DFT results

formula, symmetry, case, method, remark, result, measured
SnTi2BaS6, "P4/mmm, no. 123", -, PBEsol, doubtful: it includes the strain energy of another functional's geometry, formation energy per atom -1.21 eV/atom, -
Al2SeS, "P-6m2, no. 187", -, PBE+D3(BJ), -, mean atomic volume 22.9 Å³ per atom, -
Ni4Co2FeMn, "C2/m, no. 12", uniaxially strained by -3.6% along [001], PBEsol, -, density of states within about 0.2 eV of the Fermi energy 1.056 states/eV per atom; spin polarization ratio near the Fermi energy -11.39 %; maximum local spin moment 2.746 Bohr magnetons; uniaxial stress σ (positive in tension) -12.38 GPa, -
Hg3Cd3STe5, Pmmm, -, r²SCAN, -, mean atomic volume 26.9 Å³ per atom, -
AlGa3In2N6, "Cm, no. 8", -, PBEsol, -, effective mass of electrons 0.13 m_e, -
Pd2Ag3Cu2Ga, Pmmm, -, PBE, -, N(EF) 0.226 states/eV per atom, -
Al2GaInN4, "P-42m, no. 111", -, PBE, -, isotropic shear modulus μ (Hill approximation) 92.15 GPa; Young's modulus E in the Hill approximation 233.6 GPa; c11 242.8 GPa; c12 130.7 GPa; c13 131.1 GPa, -
In4GaP5, "Imm2, no. 44", at p = 0.5 GPa, revTPSS, -, calculated electronic band gap 0.81 eV, "Ga0.2In0.8P (alloy, F-43m) at ambient pressure: band gap 1.54 eV (single crystal, 300 K, direct, absorption)"
Zn5SeTe4, "Imm2, no. 44", -, TPSS, -, hole effective mass (harmonic mean over directions) 0.223 m_e, -
Ag2AuZn, "Pmm2, no. 25", -, PBE, -, formation energy per atom -0.08 eV/atom, -
CuNi, P-6m2, at 5 GPa, LDA (VWN), doubtful, magnetization M 0.00 μB per atom, -
LaBiCr2O6, R3, at 5 GPa, HSE06, -, calculated lowest direct bandgap 3.659 eV; maximum local spin moment 2.802 Bohr magnetons, -
LuAlO3, R3m, -, PBE, -, calculated electronic band gap 3.77 eV, -
Pb3GeSSe2Te, -, "freestanding sheet, uniaxial ε = +1.5% along the shortest lattice translation", PBEsol, -, hole effective mass (harmonic mean over directions) 0.262 m_e, -
C, R-3m, -, GFN1-xTB (tight binding), -, mean atomic volume 8.7 Å³ per atom, "C (Fd-3m): volume 5.67 Å³/atom (323 K, diffraction)"
W4Se3Te5, "Pm, no. 6", -, PBE+D3(BJ), -, formation energy per atom -0.19 eV/atom, -